We ran SOGGA on C1 Mo2 N3 Zr2 (No. 44) (ε = +1% along [010], all other strain components zero) and found that its average DOS within approximately ±0.2 eV of the Fermi level is 0.444 states/eV per atom. We ran HSE06 on P1 Se1 U1 (No. 129) (remark: doubtful) and found that its cell volume per atom is 21.5 A^3/atom. As measured, P1 Se1 U1 (P4/nmm) has a volume of 21.30 Å³/atom (diffraction). When titanium (Ti) (No. 223) is calculated with PBEsol, the cell volume per atom is 16.7 A^3/atom. Experiment gives Ti (P63/mmc) a volume of 17.66 Å³/atom (diffraction). We ran HSE06 on K2TiPoO6 (Fm-3m) and found that its cell volume per atom is 12.7 A^3/atom. We ran v2-sregTM on intermetallic Co₂Ni₃Pt₃Al₄ (No. 6) (under 5 GPa) and found that its total magnetic moment per atom is 0.27 μB per atom. When Rh2CoRuAl4 (R-3m) is calculated with PET-OMat-S (machine-learned potential) (remark: without LO-TO splitting), the top zone-centre optical mode is 348 1/cm. When Mg3Al3Si2TaO14 (P321) is calculated with r2SCANh, the calculated electronic band gap is 5.82 eV. When Mn4HgS4Te (Cm) is calculated with r²SCAN, the mean distance d_avg of the 4 nearest atoms from the Mn site is 2.490 Å. When the scandium indium nitride Sc₆In₂N (No. 225) is calculated with HSE06, the calculated electronic band gap is 0.00 eV. When BaAgP (P63/mmc) is calculated with r²SCAN, the ΔEf is -0.87 eV atom⁻¹. When intermetallic Nb₃W₂Mo₃ (No. 71) is calculated with r²SCAN, the average DOS within approximately ±0.2 eV of the Fermi level is 0.444 states/eV per atom. We ran PET-OMat-S (machine-learned potential) on Pb2Si7C (R3m) and found that its frequency of the lowest Γ-point optical mode (negative values denote imaginary frequencies) is 34.08 1/cm.